{"formula": "spinel CdCr2Se4", "sg": "Fd-3m", "xc": "DFT (PBEsol)", "formation energy [eV/atom]": -0.51}
{"formula": "indium fluoride", "sg": "R-3c", "xc": "PBE+D3", "formation energy [eV/atom]": -2.50, "observed": "formation enthalpy = -1189 kJ/mol, or -3.081 eV/atom"}
{"formula": "RbSb", "sg": "P212121", "xc": "LAK", "formation energy [eV/atom]": -0.55, "observed": "formation enthalpy = -100 kJ/mol (298.15 K, National Bureau of Standards selected value)"}
{"formula": "zinc-blende HgSe", "sg": "F-43m", "xc": "r2SCAN meta-GGA", "formation energy [eV/atom]": -0.25, "observed": "formation enthalpy = -57.011 kJ/mol (α, 298 K)"}
{"formula": "tetragonal TlInTe2", "sg": "I4/mcm", "xc": "rVV10", "formation energy [eV/atom]": -0.34}
{"formula": "GdRh2", "sg": "Fd-3m", "xc": "MACE-MPA-0 (a learned potential that was trained on PBE), at its own relaxed structure and not DFT's", "formation energy [eV/atom]": -0.73, "observed": "formation enthalpy = -196 kJ/mol, or -0.678 eV per atom (give or take 0.017, by direct synthesis calorimetry)"}
{"formula": "W10O29", "sg": "P2/m", "xc": "r²SCAN+U", "formation energy [eV/atom]": -2.18, "observed": "formation enthalpy = -16200 kJ/mol for W20O58, or -2.15 eV/atom (monoclinic)"}
{"formula": "BiTeCl", "sg": "P63mc", "xc": "r²SCAN+D4", "formation energy [eV/atom]": -0.71, "observed": "formation enthalpy = -165 kJ/mol (give or take 0.023, at 298 K, from vapour pressures)"}
{"formula": "η-TiNi3", "sg": "P63/mmc", "xc": "vdW-DF3-opt2", "formation energy [eV/atom]": -0.52, "observed": "formation enthalpy = -140.16 kJ/mol (298 K)"}
{"formula": "barium copper sulfur fluoride", "sg": "P4/nmm", "xc": "RPBE", "formation energy [eV/atom]": -1.97}
{"formula": "Zr2Ga", "sg": "I4/mcm", "xc": "r²SCANh", "formation energy [eV/atom]": -0.55, "observed": "formation enthalpy = -160.2 kJ/mol (powder, high-temperature direct synthesis calorimetry)"}
{"formula": "orthorhombic ruthenium sesquisilicide", "xc": "r²SCAN0", "formation energy [eV/atom]": -0.88}
{"formula": "TaMn2", "sg": "P63/mmc", "xc": "rVV10", "formation energy [eV/atom]": -0.27, "observed": "formation enthalpy = -43.51 kJ/mol (C14 Laves, MgZn2-type, high-temperature direct synthesis calorimetry)"}
{"formula": "BaMn2P2", "sg": "I4/mmm", "xc": "LAK", "formation energy [eV/atom]": -1.00}
{"formula": "CdCl2-type NiCl2", "sg": "R-3m", "xc": "PET-OMat (a learned potential that was trained on PBE), at its own relaxed structure and not DFT's", "formation energy [eV/atom]": -0.62, "observed": "formation enthalpy = -73 kcal/mol (298 K)"}
{"formula": "CsCuS6", "sg": "P-1", "xc": "r²SCAN-L", "formation energy [eV/atom]": -0.39}